First-principles data

Formula & Symmetry & System & Functional & Remark & Result & measured \\
\hline
B1 CsH & - & - & LDA & - & calculated smallest direct gap 1.875 eV & band gap = 4.4 eV (at zero pressure) \\
rhombohedral Sb & R-3m & +1% uniaxial strain along [1-100] & LDA (VWN) & doubtful & density of states within about 0.2 eV of the Fermi level 0.077 states/eV per atom & - \\
β-Sn & - & at 3 GPa & PBEsol & - & lowest optical phonon at the zone centre (negative if imaginary) 46.94 cm⁻¹ & - \\
cubic ZnSe & - & -2% uniaxial strain along [111] & PBE & - & volume 24.0 Å³ per atom & unstrained ZnSe (F-43m): volume = 22.76 Å³/atom (diffraction) \\
palladium gold tin antimonide PdAuSnSb & P3m1, trigonal & - & r2SCAN & - & volume 21.8 Å³ per atom & - \\
C54 TiSi2 & Fddd & at 8 GPa & LDA & - & density of states within about 0.2 eV of the Fermi level 0.349 states/eV per atom & - \\
GaBP2 & P-4m2, tetragonal & -0.5% biaxial strain in the (001) plane & B3PW91 & - & calculated smallest direct gap 1.952 eV & - \\
rocksalt RbI & Fm-3m, cubic & at 2 GPa & PBEsol & - & elastic constant C44 1.48 GPa; Poisson's ratio (Hill average) 0.360 & RbI (Fm-3m) at ambient pressure: C44 = 2.8 GPa (295 K); RbI (rock salt, Fm-3m) at ambient pressure: Poisson's ratio = 0.303 (298 K, Hill average of measured single-crystal constants, ultrasonic pulse) \\